First-principles data

With HSE06@PBE, we obtain for ordered MoS0.25Se1.75 (P3m1) (biaxially strained by +2% in the (0001) plane, cell otherwise fixed) a calculated direct gap E_g,dir of 1.123 eV.
With LAK, we obtain for SRO (I4/mcm) a magnetic moment of 0.40 μ_B/atom. Measurements on SrRuO3 (orthorhombic distorted perovskite (GdFeO3 type), Pnma) find a saturation moment per atom of 0.28 μB (high-field magnetization).
Calculations on Cs2 F2 Ga1 H4 Li1 (C2/m) with DFT-PBEsol (remark: doubtful) yield a m_h* (harmonic average over directions) of 0.911 m0.
With DFT-PBE, we obtain for W5Mo2 (I4/mmm) (-1.2% biaxial strain in the (001) plane) an a of 3.140 angstrom, a c-axis length of 22.46 angstrom, a density of 16.66 g cm⁻³, an average nearest-neighbour interatomic distance of 2.737 angstrom, a min. W–1NN distance of 2.735 angstrom and a largest W–ligand distance in the first coordination shell of 2.746 angstrom.
With DFT-PBE, we obtain for yttrium oxyorthogermanate (C2/c) (-1.2% equibiaxial strain in (100)) a calculated direct gap E_g,dir of 4.298 eV.
With SevenNet-0 (machine-learned potential), we obtain for Bi1 In1 O2 S1 (I4mm) a lowest q = 0 optical phonon frequency ν_opt (minus sign if imaginary) of -109.8 1/cm.
Calculations on zinc-blende gallium arsenide with DFT-PBE yield an a of 5.748 angstrom, a density of 5.059 g cm⁻³ and an average nearest-neighbour interatomic distance of 2.489 angstrom. Measurements on it find a = 5.653 Å (zincblende, 300 K) and a density of 5.32 g/cm³ (cubic, 298 K).
Calculations on BIBO (bismuth triborate) ([001] axis strained uniaxially by -2.4%) with PET-OMAD-S (machine-learned potential) yield a strain energy of 2.517 meV atom⁻¹ and a uniaxial stress (tension positive) of -2.917 GPa.
With DFT-PBEsol, we obtain for ordered Sn0.2Si0.8C (P3m1) ([0001] axis strained uniaxially by +2%) a strain energy of 6.499 meV atom⁻¹ and a uniaxial stress (tension positive) of 9.126 GPa.
Calculations on Fe2Co4PbSi (R-3m) with DFT-PBE yield a density of 9.512 g cm⁻³, an average nearest-neighbour interatomic distance of 2.383 angstrom, an a of 4.041 angstrom, a c-axis length of 21.58 angstrom and an avg. NN distance at the Pb site (8 neighbors) of 2.734 angstrom.
Calculations on Mn1 Pb2 Sr1 (I4/mmm) with DFT-PBE (remark: not the ground state) yield a calculated energy band gap of 0.00 eV.
Calculations on CsCdCl3 (Pm-3m) (on the lattice of CsCdBr3) with DFT-PBEsol yield a shear modulus (VRH average) of 9.58 GPa, a Hill-averaged Young's modulus of 23.59 GPa, a C11 of 25.72 GPa, a C12 of 9.12 GPa and a C44 of 10.54 GPa.
Calculations on La2 Lu1 O6 Sc1 (Pm) with DFT-PBEsol (remark: doubtful) yield a m_h* (harmonic average over directions) of 2.529 m0.
Calculations on C2 Ge2 Hf1 Si3 (Cmm2) with PET-MAD-S 1.6 (machine-learned potential) yield a lowest q = 0 optical phonon frequency ν_opt (minus sign if imaginary) of 73.11 1/cm.
Calculations on Ga1 Mo2 (P63/mmc) with PET-MAD-S 1.6 (machine-learned potential) yield a B_0 of 194 GPa.
With r²SCAN+D3(BJ), we obtain for BiSbTe3 (P3m1) (at 1 GPa) an a of 4.311 angstrom, a c-axis length of 30.55 angstrom, a density of 7.228 g cm⁻³, an average nearest-neighbour interatomic distance of 3.052 angstrom, a min. Sb–1NN distance of 2.997 angstrom and a largest Sb–ligand distance in the first coordination shell of 3.155 angstrom.
Calculations on Al2 B1 N4 Y1 (Pm) with DFT-PBE (remark: doubtful) yield a m_h* (harmonic average over directions) of 1.111 m0.
Calculations on As1 Ga3 P1 Sb1 (Imm2) (in the In3PAsSb lattice) with PET-OMat-S (machine-learned potential) yield a lowest q = 0 optical phonon frequency ν_opt (minus sign if imaginary) of 62.72 1/cm.
Calculations on Hf2WSiC4 (P3m1) (at 2 GPa) with DFT-r2SCAN yield an a of 3.364 angstrom, a c-axis length of 11.07 angstrom, a density of 9.441 g cm⁻³, an average nearest-neighbour interatomic distance of 1.996 angstrom, a min. Si–1NN distance of 1.898 angstrom and a largest Si–ligand distance in the first coordination shell of 2.005 angstrom.
With DFT (LDA), we obtain for ilmenite cadmium metastannate (+2.4% axial strain along [0001] at fixed cross-section) a calculated energy band gap of 0.87 eV. Measurements on unstrained CdSnO3 (ilmenite, R-3) find a band gap of 3.07 eV.
With DFT-r2SCAN, we obtain for C1 N5 Nb5 Zr1 (P3m1) (+3% axial strain along [11-20] at fixed cross-section) an average nearest-neighbour interatomic distance of 2.206 angstrom, a min. Nb–1NN distance of 2.164 angstrom and a largest Nb–ligand distance in the first coordination shell of 2.318 angstrom.
Calculations on As1 Se4 V1 (P-6m2) with PW91 (remark: doubtful: it includes the strain energy of another functional's geometry) yield a ΔE_f of -0.24 eV per atom.
With DFT-r2SCAN, we obtain for O4 Ru3 (Fd-3m) (remark: doubtful) an atomic volume of 11.5 A^3/atom.
With DFT-PBE, we obtain for Na2 O2 Pt1 (Immm) a calculated energy band gap of 1.40 eV.
Calculations on As1 Nb2 P3 Ta2 (C2) (-3% axial strain along [010] at fixed cross-section) with DFT-PBEsol yield an average nearest-neighbour interatomic distance of 2.499 angstrom, a min. P–1NN distance of 2.480 angstrom and a largest P–ligand distance in the first coordination shell of 2.536 angstrom.
Calculations on Mo1 Nb1 S3 Se1 (Pm) with r²SCAN+rVV10 yield an electronic density of states near the Fermi level (within about 0.2 eV) of 0.422 states/eV per atom.
Calculations on diniobium carbide (P-3m1) (+1.6% equibiaxial strain in (0001)) with DFT-PBE yield a lowest q = 0 optical phonon frequency ν_opt (minus sign if imaginary) of 143.4 1/cm.
With DFT-PBEsol, we obtain for Mg4 O8 Sn1 Zr1 (F-43m) (remark: without LO-TO splitting) a top zone-centre optical mode of 760 1/cm.
Calculations on a sheet of Sb2STe2 (+0.75% biaxial strain in its plane) with DFT-HSE06 (remark: doubtful) yield a valence band maximum below the vacuum level of 5.10 eV.
Calculations on Co7 Fe1 (P4/mmm) with DFT-PBEsol (remark: doubtful) yield an electronic density of states near the Fermi level (within about 0.2 eV) of 1.109 states/eV per atom.
With DFT-PBEsol, we obtain for erbium disilicide (P6/mmm) (-1% equibiaxial strain in (0001)) a magnetic moment of 0.73 μ_B/atom.
With DFT-PBEsol, we obtain for ordered GaTe0.5S0.5 (Fmmm) (remark: doubtful: it includes the strain energy of another functional's geometry) a ΔE_f of -0.37 eV per atom.